Calculated properties

We ran r²SCAN+D3(BJ) on a free-standing 2D crystal of GaCBr and found that its computed band gap is 0.00 eV. When FeSeS in Pmn2$_{1}$ is calculated with HSEsol, the computed band gap is 1.67 eV. When SnNi in P6$_{3}$/mmc is calculated with LDA, the computed band gap is 0.00 eV. When PtPdSi$_{2}$ in P2$_{1}$/m (superlattice with 1/1 periodicity) is calculated with PBE, the computed band gap is 0.00 eV. When a free-standing 2D crystal of Bi$_{2}$SeTe$_{2}$ (double layer, interlayer rotation 180°, Te–Te eclipsed across the interface) is calculated with HSE06, the computed band gap is 1.11 eV. We ran HSE06@PBE on Sn$_{2}$MgI$_{3}$Br$_{3}$ in P$\bar{3}$1m (superlattice with 2/2 periodicity) and found that its computed band gap is 2.10 eV. When SbNbC2 in P63mc is calculated with PBE, the computed band gap is 0.00 eV. We ran PBE on cubic CsPbCl3 in Pm-3m and found that its computed band gap is 1.96 eV. We ran r2SCAN on a sheet of GaSe (two layers, turned 180°, Se over Ga) and found that its computed band gap is 1.97 eV. We ran GW (G0W0@PBE) on calcite-type GaBO3 in R-3c and found that its computed band gap is 6.57 eV. When GaInNAs in Pmm2 is calculated with PBE+D3, the computed band gap is 0.00 eV. When a sheet of Zn2AsBr (two layers, turned 180°, Br over Br) is calculated with PBE+D3 (remark: doubtful: so small a gap may close between the k-points), the computed band gap is 0.02 eV. When a free-standing 2D crystal of molybdenum(IV) sulfide (2L, θ = 180°, S atop Mo) is calculated with HSE06, the computed band gap is 1.78 eV. When a free-standing 2D crystal of tungsten(IV) oxide (bilayer, 180° twist, O above a hollow site) is calculated with LDA, the computed band gap is 1.14 eV. We ran SCAN on tungsten mononitride in P6$_{3}$/mmc and found that its computed band gap is 0.00 eV. We ran HSE03 on NbTaSc$_{2}$O$_{8}$ in P2 (superlattice with 1/1 periodicity) and found that its computed band gap is 5.19 eV. When Ga$_{4}$Ba in I4/mmm is calculated with PBEsol, the computed band gap is 0.00 eV. When ordered Sc$_{0.5}$In$_{0.5}$N in R$\bar{3}$m is calculated with PBE, the computed band gap is 1.88 eV. We ran LDA (VWN) on Cu$_{4}$O$_{2}$SeS in P2 (superlattice with 1/1 periodicity) and found that its computed band gap is 0.00 eV. When ZnMgCd$_{2}$S$_{2}$Se$_{2}$ in P3m1 (superlattice with 1/1 periodicity) is calculated with TASK, the computed band gap is 3.02 eV. We ran LDA on a free-standing 2D crystal of molybdenum(IV) selenide (bilayer, 0° twist, Se atop Mo) and found that its computed band gap is 1.05 eV. We ran PBE+D3+SOC on a free-standing 2D crystal of ordered GaSe$_{0.5}$S$_{0.5}$ (bilayer, 180° twist, S above a hollow site) and found that its computed band gap is 1.68 eV. When InGa2AlO6 in R3 is calculated with HSE06, the computed band gap is 4.68 eV. We ran HSE06@PBE on a free-standing 2D crystal of Sb$_{2}$SeTe$_{2}$ and found that its computed band gap is 1.18 eV. We ran HSE06@PBE on a sheet of Ga2TeSe (two layers, turned 180°, Se over Ga) and found that its computed band gap is 1.60 eV. We ran LAK on CoPtCu in Imm2 and found that its computed band gap is 0.00 eV. We ran WC on molybdenum mononitride in P6$_{3}$/mmc and found that its computed band gap is 0.00 eV. Measurements on MoN (P63mc) find a band gap of 0 eV (a metal, no gap). We ran HSE06@PBE on AuCsO in Cmcm and found that its computed band gap is 2.50 eV. When WVSeSTe2 in P3m1 (1 + 1 superlattice) is calculated with PBE+D3(BJ), the computed band gap is 0.00 eV. When a free-standing 2D crystal of ordered In$_{0.5}$Ga$_{0.5}$S (bilayer, 180° twist, S above a hollow site) is calculated with HSE06@PBE, the computed band gap is 2.19 eV. When MoWGe2Si2 in P4mm (2 + 2 superlattice) is calculated with PBE, the computed band gap is 0.00 eV. When Ga$_{2}$Pd$_{2}$La in P4/nmm is calculated with PBE, the computed band gap is 0.00 eV.